natrochalcite-type RbH3Cu2S2O10, on the lattice of KH3Cu2S2O10; B3PW91; maximum spin magnetic moment on a single atom: 0.752 μ_B
FeLa2BaO6 in R-3, on the lattice of BaSc2FeO6; r²SCAN; maximum spin magnetic moment on a single atom: 1.821 μ_B
NiTa2O6 in P42/mnm; LDA+U; maximum spin magnetic moment on a single atom: 1.774 μ_B; vs expt.: ordered moment = 1.93 μB (tri-rutile, for Ni, 2 K, neutron powder diffraction)
BaEuCu2Se2F2 in P4mm, +2% biaxial strain in the (001) plane; HSE06; maximum spin magnetic moment on a single atom: 6.719 μ_B